DFT results

* CoPtSi2 [Pmc21]: MACE-MPA-0 (machine-learned potential) volume 13.4 Å³ per atom
* L12 Ni3Fe [Pm-3m], (111) surface, 6.1 Å film: DFT (PBE) work function 5.00 eV
* Sn₄GeC₃ [P4̄3m], B on the Ge site, 1 in 4: DFT (PBEsol) theoretical gap between filled and empty levels 0.000 eV
* TbLaCo₄ [F4̄3m], neutral Co antisite on the Tb site, 24-atom cell, from the pure elements: MACE-MPA-0 (machine-learned potential) formation energy 1.70 eV
* CaNiGeH [P4/nmm]: DFT (PBEsol) lattice constant a 3.948 Å, lattice constant c 7.561 Å [measured: a = 3.999, c = 7.76 Å (diffraction)]
* KSbSe₂ [P2/c], (001) surface, 6.3 Å film: DFT (PBE) surface energy 0.10 J/m²
* MgCdI₄, nanosheet: DFT (PBE) lattice constant a 4.270 Å, mean distance to the nearest neighbour 2.971 Å, height between the outermost atoms 3.418 Å, mean distance from Cd to its 6 nearest neighbours 3.026 Å, mean distance from Mg to its 6 nearest neighbours 2.963 Å
* Hf₂ZrTiO₈ [Pmm2], neutral Cu interstitial defect, 24-atom cell: DFT (PBE) largest shift of a host atom 0.095 Å
* SrAuBi [P63/mmc], (11-20) surface, 4.9 Å film: DFT (PBE) surface energy 0.50 J/m²
* Ga₅AlN₆ [P3m1], P on the N site (site 1 of 6), 1 in 24: DFT (PBEsol) substitution energy 2.75 eV
* InGaAsSb [R3m], (11-20) surface, 4.4 Å film: DFT (r2SCAN) electron affinity 3.64 eV
* MgZn₂O₃ [Cmc2₁], Ga on the Zn site (site 2 of 2), 1 in 8: DFT (PBE) substitution energy 0.08 eV
* MoSeTe [P3̄m1], Bi on the Se site, 1 in 8: DFT-LDA (remark: doubtful: it includes the strain energy of another functional's geometry) substitution energy 2.00 eV
* PaC₂ (protactinium dicarbide) [I4/mmm], (001) surface, 9.1 Å film: DFT (PBEsol) work function 4.52 eV
* Zr2GeSiO8 [I-4], neutral O vacancy (next to 1 Si), 24-atom cell, from the pure elements: DFT (PBE) (remark: doubtful: it includes the strain energy of another functional's geometry) formation energy 5.41 eV
* ScIn₂AlN₄ [Cm], (010) surface, 8.5 Å film: r²SCAN+SOC (remark: doubtful: it includes the strain energy of another functional's geometry) surface energy 1.60 J/m²
* tetragonal tin monoxide: vdW-DF-cx formation energy -1.40 eV per atom [measured: formation enthalpy = -281 kJ/mol (298 K)]
* Sn₂S₃Se [Pm]: DFT-LDA (remark: doubtful: it includes the strain energy of another functional's geometry) formation energy -0.44 eV per atom
* CdZnSe₂ [P3m1]: DFT-LDA highest zone-centre vibration of the computed cell 217.7 cm⁻¹
* orthorhombic germanium selenide, nanosheet, 3 layers: DFT (PBE) (remark: doubtful) hole mass (harmonic mean over directions) 0.239 m_e
* GaSnTe2 [P4/mmm], neutral Sn vacancy, 32-atom cell, from the pure elements: PET-OMAD-S (machine-learned potential) formation energy 0.83 eV
* cubic CsHgCl₃: DFT (PBEsol) lattice constant a 5.278 Å [measured: a = 5.44 Å (perovskite)]
* MgCd3S2Se2 [Cm], (010) surface, 8.4 Å film: PBEsol+D3 ionization potential 6.09 eV
* MgInGaSnN₄ [Pm]: DFT (PBEsol) mean electron effective mass 0.09 electron masses